1. orthorhombic LiMn₃Ni₂O₈ (space group Imm2, orthorhombic): r2SCAN highest spin magnetic moment among all atomic sites 4.280 μ_B
2. Mg2GeO4 (space group P-3m1): LDA hole conductivity effective mass (directional harmonic mean) 4.602 mₑ
3. Cd4Zn2SSe5 (space group P3m1): MACE-MPA-0 (machine-learned potential) volume 27.3 A^3/atom
4. spinel MnCr₂S₄ (space group Fd3̄m, cubic): LDA+U (remark: not the ground state) volume 18.1 A^3/atom; vs experiment: volume = 18.45 Å³/atom (diffraction)